Simulation summary

HSE gives L12 FePd3 (space group Pm-3m) a lowest zone-centre optic mode frequency (negative when imaginary) of 133.5 cm-1.
Hartree-Fock predicts that MgHgZnSe3 (space group P3m1) (-3% biaxial strain in the (11-20) plane, other dimensions held) has a lowest zone-centre optic mode frequency (negative when imaginary) of 34.36 cm-1.
rVV10 predicts that orthorhombic copper germanate (-1% axial strain in the [010] direction) (remark: not the ground state) has a volume per atom of 12.3 A^3/atom. In the lab, unstrained CuGeO3 (Pmma) shows a volume of 11.95 Å³/atom (diffraction).
GGA-PBEsol predicts that intermetallic VRuNi2 (space group P4/mmm, tetragonal) has a N(E) within ~0.2 eV of E_F of 0.939 states/eV per atom, a mean Fermi velocity ⟨v_F⟩ of 2.318 10⁵ m/s, a VRH shear modulus G of 130.6 GPa, a VRH Young's modulus of 336.3 GPa, an elastic stiffness coefficient c11 of 371.4 GPa and an elastic stiffness coefficient c12 of 232.4 GPa.
r²SCAN predicts that scandium aluminum boride (Sc3AlB8) (space group P6/mmm, hexagonal) has a D_calc of 3.567 g/cm³, a mean distance to the closest neighbouring atom of 2.021 Å, a length of lattice vector a of 6.212 Å, a unit-cell edge length c of 3.460 Å, an average bond length from Sc to its 12 closest atoms of 2.494 Å and an average bond length from Al to its 12 closest atoms of 2.483 Å.
WC predicts that intermetallic Ta7Mo (space group Cmmm, orthorhombic) (biaxial ε_∥ = -0.8%, (010) plane) has a N(E) within ~0.2 eV of E_F of 1.186 states/eV per atom.
PET-OMat-S (machine-learned potential) predicts that Sr2Cr2OSe2F2 (space group I4/mmm, tetragonal) (at p = 12 GPa) has a volume per atom of 15.9 A^3/atom.
PET-OMAD-S (machine-learned potential) predicts that RbNa2Sc3Te6 (space group Cm) has a volume per atom of 30.2 A^3/atom.
r²SCAN gives titanium silicide (Ti2Si) (space group P-62m, hexagonal) a N(E) within ~0.2 eV of E_F of 0.526 states/eV per atom.
HSE12s predicts that strontium iron nitride (SrFeN) (space group P4/nmm, tetragonal) has a volume per atom of 18.9 A^3/atom.
HSE gives tantalum niobium nitride (TaNb2N3) (space group Cm, monoclinic) (remark: doubtful: it includes the strain energy of another functional's geometry) a ΔH_f of -1.29 eV atom⁻¹.
PET-MAD-S 1.6 (machine-learned potential) gives Al3PAsSb (space group P3m1, trigonal) a lowest zone-centre optic mode frequency (negative when imaginary) of 40.76 cm-1.
HISS gives SrCu2SiS4 (space group I-42m, tetragonal) (+3.6% biaxial (001) strain at constant perpendicular cell length) a calculated energy band gap of 2.88 eV. Experiment gives unstrained SrCu2SiS4 (trigonal) a band gap of 3.4 eV.
PET-OMAD-S (machine-learned potential) gives tantalum vanadium carbide (TaV2C2) (space group R-3m, rhombohedral) an elastic stiffness coefficient c44 of 86.31 GPa, a Poisson's ratio from the Hill-averaged bulk and shear moduli of 0.295, a v_L (polycrystal) of 6.436 km/s, a shear sound speed (polycrystalline) of 3.472 km/s and a Debye temperature from elastic constants of 521.1 K.
PET-OMat-S (machine-learned potential) predicts that Ca2MgNP (space group P4/mmm, tetragonal) (remark: without LO-TO splitting) has a highest Γ-point phonon frequency of 583 cm-1.
optB88-vdW predicts that intermetallic YZrSn (space group P4/nmm, tetragonal) (at the lattice parameters of YZrBi) has a N(E) within ~0.2 eV of E_F of 0.817 states/eV per atom.
GGA-PBEsol predicts that thallium vanadium fluoride (TlVF6) (space group R-3m, rhombohedral) has a calculated direct band gap of 2.145 eV.
r²SCAN gives intermetallic Ba2MgIn3 (space group Cm, monoclinic) (at p = 0.5 GPa) a length of lattice vector a of 12.22 Å, a unit-cell parameter b of 5.214 Å, a unit-cell edge length c of 8.597 Å, a D_calc of 5.468 g/cm³, a mean distance to the closest neighbouring atom of 3.196 Å and a minimum first-shell distance around Ba of 3.553 Å.
MS2 predicts that intermetallic HfTa2Ru3 (space group P4/mmm, tetragonal) has a N(E) within ~0.2 eV of E_F of 1.111 states/eV per atom.
r2SCAN+rVV10 gives intermetallic HfTiMnNi (space group P4mm, tetragonal) (at the lattice parameters of HfTiMnRh) a N(E) within ~0.2 eV of E_F of 0.666 states/eV per atom and a mean Fermi velocity ⟨v_F⟩ of 3.519 10⁵ m/s.
r2SCAN+D3(BJ)+SOC gives HgZn2S2Te (space group P3m1) a ΔH_f of -0.58 eV atom⁻¹.
GGA-PBEsol gives hafnium gallium nitride (Hf2GaN) (space group P6_3/mmc, hexagonal) a N(E) within ~0.2 eV of E_F of 0.290 states/eV per atom, a VRH shear modulus G of 108.3 GPa, a VRH Young's modulus of 268.5 GPa, an elastic stiffness coefficient c11 of 310.3 GPa, an elastic stiffness coefficient c12 of 94.10 GPa and an elastic stiffness coefficient c13 of 115.1 GPa.
SCAN gives chalcopyrite cadmium germanium arsenide (space group I-42d, tetragonal) (+3% axial strain in the [110] direction) a strain energy per atom of 5.216 meV per atom and an applied uniaxial stress (σ > 0 for tension) of 2.233 GPa.
r2SCAN+D3(BJ) gives InTe (space group R3m) (-4.5% biaxial strain in the (0001) plane, other dimensions held) (remark: without LO-TO splitting) a highest Γ-point phonon frequency of 222 cm-1.
r2SCAN+rVV10 gives Hf2SnS3Te3 (space group P3m1, trigonal) (remark: without LO-TO splitting) a highest Γ-point phonon frequency of 302 cm-1.
SevenNet-l3i5 (machine-learned potential) gives VNb3CN3 (space group P3m1, trigonal) a lowest zone-centre optic mode frequency (negative when imaginary) of 95.64 cm-1.
r²SCAN gives B3N2As (space group P3m1, trigonal) (at p = 6 GPa) an intrinsic resistivity at 300 K of 22.9 μΩ-cm.
r2SCAN+D3(BJ) gives intermetallic Ta4NbW (space group C2/m, monoclinic) (biaxial ε_∥ = -0.8%, (010) plane) a calculated energy band gap of 0.00 eV.
LDA+U gives ThCr2Si2-type GdIr2Si2 (biaxial ε_∥ = +2%, (001) plane) a N(E) within ~0.4 eV of E_F of 0.365 states/eV per atom and a maximum atom-resolved spin moment of 6.929 μ_B.
r2SCAN+rVV10+SOC predicts that VMo2TaS8 (space group Pmm2) has a N(E) within ~0.4 eV of E_F of 0.462 states/eV per atom.
GGA-PBEsol predicts that intermetallic TiAgAl2 (space group Fm-3m, cubic) has a B_0 of 109 GPa.
SOGGA predicts that iridium telluride (Ir2Te) (space group P6_3/mmc, hexagonal) has a calculated energy band gap of 0.00 eV.